Simulation summary

According to r2SCAN, rhombohedral LaLuO2 (#166) has an atomic volume of 15.1 Å3/atom.

According to HSEsol, monoclinic LaIn15Te8Se16 (#8) has an atomic volume of 34.9 Å3/atom.

According to r2SCAN, HfZr31Ga16 (Fmm2) has an atomic volume of 20.3 Å3/atom.

At the HSE06+D3 level, trigonal PbI2 (#164) shows an atomic volume of 40.2 Å3/atom. When it is measured, the volume is 41.79 Å³/atom (diffraction).

At the r2SCAN level, cubic Sr16Al24O48Se3S (#216) shows an atomic volume of 17.5 Å3/atom.

According to r2SCAN, PtAl35N36 (P3m1) has an atomic volume of 10.5 Å3/atom.

At the r²SCANh level, monoclinic InSbTe3 (#11) shows an atomic volume of 33.5 Å3/atom.

According to r2SCAN, cubic Fe2CrGe (#225) has an atomic volume of 12.0 Å3/atom.

At the r2SCAN level, hexagonal LaMgTl (#189) shows an atomic volume of 28.6 Å3/atom. In experiments on it, the volume is 28.07 Å³/atom (diffraction).

According to HSE06+D3, orthorhombic NbMo7F48 (#71) has an atomic volume of 18.3 Å3/atom.

According to r2SCAN, trigonal BiIr2O6 (#162) has an atomic volume of 12.8 Å3/atom.

At the r²SCAN+rVV10 level, scheelite HfGeO4 shows an atomic volume of 10.2 Å3/atom. Experiment gives HfGeO4 (I41/a) a volume of 10.34 Å³/atom (diffraction).

According to r²SCAN+rVV10, triclinic Cu2ZnSnTeSe3 (#1) has an atomic volume of 24.1 Å3/atom.

According to r²SCAN+U, Ag3V4O12 (P2/c) has an atomic volume of 14.5 Å3/atom.

At the r2SCAN level, monoclinic BaCuN (#15) shows an atomic volume of 20.6 Å3/atom. Experiment gives it a volume of 20.67 Å³/atom (diffraction).

According to r2SCAN, orthorhombic InAl2N3 (#36) (NM calculation) has an atomic volume of 12.0 Å3/atom.

At the r2SCAN level, ThCu2Si2 (I4/mmm) shows an atomic volume of 16.5 Å3/atom.

According to r2SCAN, tetragonal ScRuZn2 (#139) has an atomic volume of 14.9 Å3/atom.

At the r²SCANh level, rhombohedral NaInSe2 (#166) shows an atomic volume of 24.0 Å3/atom. Experimentally, it has a volume of 23.79 Å³/atom (diffraction).

At the r2SCAN level, CoTi7(CO3)16 (P-1) shows an atomic volume of 11.5 Å3/atom.

At the r²SCAN+rVV10 level, 1T-NbSe2 (#164) shows an atomic volume of 22.0 Å3/atom. In the lab, NbSe2 (P-6m2) shows a volume of 22.24 Å³/atom (diffraction).

At the r2SCAN level, Cu12(CO4)(PO4)3 (P3m1) shows an atomic volume of 11.1 Å3/atom.

According to PBEsol, Sc10In3Te3 (P-62m) has an atomic volume of 22.4 Å3/atom.

At the r2SCAN level, RbIn7 (R-3m) shows an atomic volume of 32.8 Å3/atom.